Computed values

Formula, Space group, System, Functional, Result, experiment
cubic I1 Ru1 Sb1, "P2_13, #198", -, r²SCAN+rVV10, net magnetic moment μ 0.00 μ_B/atom, -
orthorhombic O4 Ru1 S1, "Cmcm, #63", -, r²SCAN, density ρ 4.82 g/cm3; energy relative to the most stable decomposition products 167 meV/atom; atomisation energy per atom 4.44 eV/atom, -
cubic HfV2O7, "Pa-3, #205", -, r²SCAN+U, rigidity modulus 34 GPa; E 89 GPa, "HfV2O7 (Pa-3): Young's modulus = 73 GPa (film, nanoindentation)"
pyrochlore Y2Pt2O7, -, point defect Sr_Y, "r²SCAN, against HSE06's band edges", "EA − EV of the dopant 0.54 eV; min(ET − EV, EC − ET) for the deepest defect level 0.54 eV", -
triclinic Mg7 Te24 Tl2 Zn15, "P1, #1", -, HSEsol, net magnetic moment μ 0.00 μ_B/atom, -
TaRe24Al4, I-43m, (310) surface, r²SCAN, surface energy γ 3.16 J m⁻², -
Cs2RbLuH6, Fm-3m, "gap: HSE06, wavelength: 589, thickness: 500", "r²SCAN with independent particles and HSE06's gap, at long wavelengths", zero-frequency IPA refractive index n(0) 1.71; static birefringence Δn (IPA) 0.000, -
tetragonal Li2 O4 Te1, "P4_122, #91", -, r²SCAN, net magnetic moment μ 0.00 μ_B/atom, -
Ta2W2Co2PbSn, I4/mmm, -, r²SCAN, atomic volume 18.0 Å3/atom, -
tetragonal Be3 Mg1 Te4, "I-42m, #121", -, HSE, computed bandgap 2.74 eV, -
Rb2PbTe2, Ibam, (101) surface, r²SCAN, surface energy γ 0.14 J m⁻², -
tetragonal In2 S4 Zn1, "P4_122, #91", -, r²SCAN+rVV10, atomic volume 21.5 Å3/atom, In2 S4 Zn1 (R3m): volume = 22.90 Å³/atom (diffraction)